A sheet of Ga3Te2Se (space group Cm) (2 layers) was studied in r2SCAN+D3(BJ) (remark: doubtful), where its ionization potential equals 5.10 eV.
Cu2SnS3 (010) (space group #9) (17.1 Å thin film) was studied in DFT-LDA, where its ionization potential equals 5.11 eV. Experiment gives Cu2SnS3 (Cc) an ionisation energy of 5.18 eV (powder, photoemission yield spectroscopy).